DFT results

r²SCAN predicts that an Au_Ag center in Ag2LaMg [P6_3/mmc] (sublattice concentration 1/16) has a substitution energy of -1.1 eV.

r²SCAN gives a (001)-oriented surface of Sn2YZn2 [Cmcm] (6.5 Å thick film) (remark: doubtful) a density of states within about 0.2 eV of the Fermi level of 0.601 states/eV per atom.

HSE06 predicts that a (10-10)-oriented film of MnSn2Y6 (about 14 Å thick, orientation given in the ordered crystal's axes, with lead in place of the outermost tin) has a density of states within about 0.2 eV of the Fermi level of 0.433 states/eV per atom, a spin polarisation near the Fermi level of 39.80 % and a largest spin moment on one atom of 4.038 μB.

r²SCAN gives Ca3Pd [Pnma] a lattice constant a of 7.711 Å, a lattice constant b of 9.797 Å, a lattice constant c of 6.670 Å, a density of 2.988 g/cm³, a mean distance to the nearest neighbour of 2.934 Å and a shortest distance between two atoms of 2.884 Å. As measured, Ca3Pd (Pnma) has a = 7.699, b = 9.937, c = 6.691 Å (cell quoted from ICSD 619504, on the paper's own axes).

B1WC predicts that GeS2 [P4_2/nmc] has a calculated widest gap near the Fermi level of 2.281 eV and a calculated gap between filled and empty levels of 2.281 eV. When GeS2 (amorphous) is measured, the optical gap is 3.2 eV (298 K, approximate).

HSE06 gives NiRu5 [R32] (remark: doubtful: it includes the strain energy of another functional's geometry) an energy of formation of 0.1 eV/atom.

PBEsol predicts that a (0001)-oriented surface of Au3Mn [P6_3/mmc] (4.7 Å thick film) (remark: not the ground state; doubtful) has a spin polarisation near the Fermi level of -19.30 %.

SevenNet-0 (machine-learned potential) gives CuHfIr2Zr2 [C2/m] (remark: doubtful: it relaxed to a cell whose proportions differ from the given one's by over 8%) an elastic Debye temperature of 174.8 K.

WC gives a Bi_Te center (site 1 of 2) in Pb5S2Te3 [C2/m] (sublattice concentration 1/9) (remark: doubtful: it includes the strain energy of another functional's geometry) a substitution energy of 1.6 eV.

r²SCAN predicts that a neutral O_i center in Au3Ba2 [R-3m] (35-atom simulation cell) has a largest shift of a host atom of 0.436 Å.

r²SCAN predicts that IrPt2Rh3Ru [Cm] has a mean distance from Ru to its 12 nearest neighbours of 2.705 Å and a mean distance from Ir to its 12 nearest neighbours of 2.713 Å.

HSE06 gives Cl substituting for S in vysotskite (PdS) [P42/m] (1 in 16) (remark: doubtful: it includes the strain energy of another functional's geometry) a substitution energy of 0.7 eV.